Calculated properties

Crystal & Symmetry & Case & measured & Theory & Result \\
\hline
VPt3 & Pm-3m & (211) surface & - & r2SCAN & work function 4.9 eV \\
Al₂O₃ & P6₁ & - & Al2O3 (R-3c): volume = 8.48 Å³/atom (diffraction) & r2SCAN & volume 12 Å³ per atom \\
SnIrZr₂ & Pmn2₁ & - & - & r2SCAN & formation energy -0.7 eV per atom \\
MgSb₃ & Im-3 & spin-unpolarized & - & r2SCAN+rVV10 & density 5.14 g/cm³; cohesive energy 2.62 eV/atom; states at Fermi level 0.473 per eV per atom \\
CuIn3Te5 & C2 & - & - & r2SCAN+rVV10 & volume 33 Å³ per atom \\
AlPt₅Li₂ & Pbam & (041) facet & - & r2SCAN & work function 4.8 eV \\
Al₃Ru₄Fe & P4/mmm & double counting: fixed, kelvin: 600 & - & r2SCAN+DMFT at 600 K with a fixed double counting, paramagnetic & paramagnet's gap by DMFT 0.0 eV; paramagnet's largest lasting local moment along one axis by DMFT 2.28 μB; largest instantaneous local moment along one axis by DMFT 2.63 μB \\
VRhS₃ & R3c & - & - & r2SCAN+rVV10 & largest atomic moment 1.61 μB; magnetisation 0.28 T; size of the spin polarisation at Fermi level 100 %; lead of parallel spins over the best other order 15 meV per magnetic atom \\